DFT results

Calculations on cubic Mg2AuAg (space group Fm-3m) (initially I4/mmm) with RPA@r2SCAN yield a formation energy of -0.41 eV/atom. With PBEsol+DMFT, we obtain for rhombohedral manganese metasilicate (space group R-3) (under biaxial strain of +1.6% in the (0001) plane, other dimensions fixed) a largest long-lived d-shell local moment in the paramagnetic state of 4.855 μ_B and a largest instantaneous d-shell magnetic moment of 4.869 μ_B. Calculations on monoclinic dinickel boride (space group C2/m) with HSE06 yield a N(E) within ~0.2 eV of EF of 0.304 states/eV per atom. With HSE06, we obtain for hexagonal RbScO2 (space group P63/mmc) (-1% uniaxial strain parallel to [1-100]) an average volume per atom of 14.5 Å³ per atom. Experiment gives unstrained RbScO2 (P63/mmc) a volume of 14.63 Å³/atom (diffraction).